Simulation summary

r2SCAN linear response run on Sr2TcO4 (I4/mmm) finished: magnon bandwidth from linear-response theory = 216 meV, θCW (linear response) = -995 K, magnon velocity vm calculated by the linear-response method = 93.0 km s⁻¹
r2SCAN linear response run on Li₂SrOs₂O₇ (I4/mmm) finished: magnon bandwidth from linear-response theory = 242 meV, θCW (linear response) = -861 K, magnon velocity vm calculated by the linear-response method = 97.1 km s⁻¹
r2SCAN linear response run on tetragonal BiFeO₃ finished: magnon bandwidth from linear-response theory = 74 meV, θCW (linear response) = -780 K, magnon velocity vm calculated by the linear-response method = 29.6 km s⁻¹ [lab value: BiFeO3 (R3c): highest magnon energy 72.5 meV (at 5 K, by inelastic neutron scattering, on co-aligned single crystals)]
r2SCAN linear response run on PbBiCu4FeS6 (Pmc21) finished: magnon bandwidth from linear-response theory = 83 meV, θCW (linear response) = -676 K, magnon velocity vm calculated by the linear-response method = 46.7 km s⁻¹
r2SCAN linear response run on Co₃Fe₄AlO₁₂ (R3c) finished: magnon bandwidth from linear-response theory = 98 meV, θCW (linear response) = -721 K, magnon velocity vm calculated by the linear-response method = 28.0 km s⁻¹
r2SCAN linear response run on BaNi₂F₆ (P4/mmm) finished: magnon bandwidth from linear-response theory = 97 meV, θCW (linear response) = -360 K, magnon velocity vm calculated by the linear-response method = 34.1 km s⁻¹
r2SCAN linear response run on LiCuFe₂Te₄ (I4̄2m) finished: magnon bandwidth from linear-response theory = 128 meV, θCW (linear response) = -922 K, magnon velocity vm calculated by the linear-response method = 61.5 km s⁻¹
r2SCAN linear response run on RbFeBeAs₂ (P4₂/mmc) finished: magnon bandwidth from linear-response theory = 206 meV, θCW (linear response) = -1216 K, magnon velocity vm calculated by the linear-response method = 86.3 km s⁻¹
r2SCAN linear response run on Fe₂Se₃ (Cmcm) finished: magnon bandwidth from linear-response theory = 253 meV, θCW (linear response) = -3047 K, magnon velocity vm calculated by the linear-response method = 100.5 km s⁻¹, mean-field Néel temperature T_N from linear-response theory = 1989 K
r2SCAN linear response run on LiNiS₂ (I4̄2d) finished: magnon bandwidth from linear-response theory = 231 meV, θCW (linear response) = -742 K, magnon velocity vm calculated by the linear-response method = 94.8 km s⁻¹
r2SCAN linear response run on RbFeO₂ (Ima2) finished: magnon bandwidth from linear-response theory = 185 meV, θCW (linear response) = -1518 K, magnon velocity vm calculated by the linear-response method = 59.6 km s⁻¹
r2SCAN linear response run on La₃Mn₂N₅ (Immm) finished: magnon bandwidth from linear-response theory = 125 meV, θCW (linear response) = -1052 K, magnon velocity vm calculated by the linear-response method = 50.3 km s⁻¹
r2SCAN linear response run on Sr₂CuO₃ (Pmmm) finished: magnon bandwidth from linear-response theory = 419 meV, θCW (linear response) = -298 K, magnon velocity vm calculated by the linear-response method = 216.3 km s⁻¹, mean-field Néel temperature T_N from linear-response theory = 428 K
r2SCAN linear response run on BaY₂NiO₅ (Immm) finished: magnon bandwidth from linear-response theory = 79 meV, θCW (linear response) = -262 K, magnon velocity vm calculated by the linear-response method = 44.9 km s⁻¹
r2SCAN linear response run on chalcopyrite AgFeSe₂ (I4̄2d) finished: magnon bandwidth from linear-response theory = 143 meV, θCW (linear response) = -1138 K, magnon velocity vm calculated by the linear-response method = 60.3 km s⁻¹, mean-field Néel temperature T_N from linear-response theory = 1136 K
r2SCAN linear response run on Ba2ReO4 (I4/mmm) finished: magnon bandwidth from linear-response theory = 285 meV, θCW (linear response) = -1136 K, magnon velocity vm calculated by the linear-response method = 126.0 km s⁻¹, mean-field Néel temperature T_N from linear-response theory = 1271 K